Within revPBE, filled skutterudite CaFe₄Sb₁₂ is found to have a P-wave velocity of 4.42 km/s, a shear sound velocity of 2.56 km/s and a θD of 293 K.

the Pr-Ni compound PrNi₅ (#191) was studied in optB86b-vdW, where its P-wave velocity equals 5.26 km/s, its shear sound velocity equals 2.77 km/s and its θD equals 382 K. In experiments on it, the Debye temperature is 230 K (hexagonal).

Within PBE+D3, La₂O₂(SO₄) (#15) is found to have a P-wave velocity of 5.43 km/s, a shear sound velocity of 2.72 km/s and a θD of 378 K. Experimentally, it has a Debye temperature of 360 K (powder, calorimetric, common value for Y, La and Eu compounds, +/-50 K, heat-pulse calorimetry).

monoclinic GaTe was studied in r2SCAN+D3, where its P-wave velocity equals 2.82 km/s, its shear sound velocity equals 1.65 km/s and its θD equals 164 K. As measured, GaTe (C2/m) has a Debye temperature of 158 K (monoclinic).

antiperovskite MgNi₃C was studied in rev-vdW-DF2, where its P-wave velocity equals 6.28 km/s, its shear sound velocity equals 2.93 km/s and its θD equals 428 K. Experiment gives it a Debye temperature of 280 K (polycrystal, calorimetric, relaxation calorimetry).

Within optB88-vdW, marokite (CaMn₂O₄) is found to have a P-wave velocity of 6.67 km/s, a shear sound velocity of 3.88 km/s and a θD of 573 K.

Ta (Im-3m) was studied in optB88-vdW, where its P-wave velocity equals 4.08 km/s, its shear sound velocity equals 1.86 km/s and its θD equals 237 K. Experimentally, Ta (Im-3m) has a longitudinal speed of sound of 4.1 km/s (polycrystal, 293 K), a transverse speed of sound of 2040 m/s (polycrystal) and a Debye temperature of 231 K (calorimetric, low-temperature limit, normal state).

Within BLYP, hcp Tm (#194) is found to have a P-wave velocity of 3.01 km/s, a shear sound velocity of 1.77 km/s and a θD of 186 K. In the lab, it shows a longitudinal speed of sound of 3.02 km/s, a transverse speed of sound of 1.77 km/s and a Debye temperature of 200 K (0 K, from elastic constants).

Within OFR2, diamond-cubic Ge (Fd-3m) is found to have a P-wave velocity of 5.03 km/s, a shear sound velocity of 3.19 km/s and a θD of 368 K. As measured, it has a longitudinal speed of sound of 5.295 km/s (cubic, 0 K), a transverse speed of sound of 3.1 km/s (293 K) and a Debye temperature of 374 K (pure).

Within PBE+D3, zinc-blende InP is found to have a P-wave velocity of 4.75 km/s, a shear sound velocity of 2.57 km/s and a θD of 287 K. In experiments on it, the longitudinal speed of sound is 5.13 km/s, the transverse speed of sound is 3.103 km/s (zincblende, 300 K, one of two shear modes) and the Debye temperature is 321 K (zincblende, 0 K).

Within revPBE, cubic perovskite BaIrO₃ is found to have a P-wave velocity of 4.92 km/s, a shear sound velocity of 2.43 km/s and a θD of 338 K. Experiment gives BaIrO3 (3C) a Debye temperature of 335 K (calorimetric, low-temperature specific heat).

Within AM05, rock-salt NbC (Fm-3m) is found to have a P-wave velocity of 8.81 km/s, a shear sound velocity of 5.25 km/s and a θD of 774 K. Experimentally, NbC (Fm-3m) has a Debye temperature of 742 K (from elastic constants, per gram-atom of alloy).